Q: What does GGA-PBEsol give for K2Sn2Se5 (C2/c, monoclinic)?
A: The calculated band gap is 0.89 eV.

Q: What does GGA-PBE give for ZrNb2TiSi4 (Pmm2) (at 2.5 GPa)?
A: The density of states within about 0.2 eV of the Fermi level is 0.548 states/eV per atom.

Task: estimate the MACE-MPA-0 (machine-learned potential) result for hexagonal-diamond Ge (P63/mmc, hexagonal).
Answer: elastic constant C44 41.48 GPa

Q: What does HSE03 give for Li2VNbO6 (Fm-3m, cubic)?
A: The calculated band gap is 1.48 eV.

Measurements on Te (P3121) find a highest zone-centre phonon of 144 cm⁻¹ (crystalline tellurium (helical chains), Raman spectroscopy).
Task: estimate the PBE+D4 result for Te-I (remark: without LO-TO splitting).
Answer: highest zone-center phonon frequency 127 cm-1

Measurements on unstrained Ti8C5 (trigonal ordered, R-3m) find a = 6.115, c = 14.9 Å.
Q: What does GGA-PBE give for Ti8C5 (R-3m) (+0.75% uniaxial strain along [0001])?
A: The lattice constant a is 6.126 Å, the lattice constant c is 14.99 Å, the density is 4.530 g/cm³, the mean distance to the nearest neighbour is 2.117 Å, the shortest distance from Ti to its first shell of neighbours is 2.107 Å and the longest distance from Ti to its first shell of neighbours is 2.168 Å.

Q: What does PET-OMat-S (machine-learned potential) give for ZrTi2CoSi4 (Pmm2, orthorhombic)?
A: The formation energy is -0.47 eV/atom.

Q: What does GGA-PBEsol give for BC2P (Pmm2) (remark: doubtful: the gap is so narrow that the bands may be crossed or inverted)?
A: The calculated smallest direct gap is 0.811 eV.

Task: estimate the GGA-PBEsol result for rock-salt LaS (Fm-3m).
Answer: density of states within about 0.2 eV of the Fermi level 0.532 states/eV per atom and mean Fermi velocity 7.450 10⁵ m/s

Task: estimate the GGA-PBEsol result for TaNb2C3 (P-6m2, hexagonal) (+2.4% (0001) biaxial strain).
Answer: volume 13.4 Å³/atom

Task: estimate the GGA-PBE result for CdSn2O5 (Cmcm, orthorhombic) (under biaxial strain of -4.5% in the (001) plane, other dimensions fixed).
Answer: mean distance to the nearest neighbour 2.008 Å, shortest distance from Cd to its first shell of neighbours 2.101 Å and longest distance from Cd to its first shell of neighbours 2.461 Å

Task: estimate the GGA-PBEsol result for GaAlN2 (Pmn21, orthorhombic) (remark: without LO-TO splitting).
Answer: highest zone-center phonon frequency 714 cm-1